First-principles data

chalcopyrite copper aluminum disulfide (I-42d), gap: HSE06, wavelength: 589, thickness: 500 by r2SCAN with independent particles and HSE06's gap, where absorption reaches 1 per μm => photon energy at which the absorption coefficient reaches 1 μm⁻¹ 3.39 eV
K2NaGaAs2 (Ibam) by DFT-r2SCAN => volume per atom 27.3 Å3/atom [lab value: volume = 27.31 Å³/atom (diffraction)]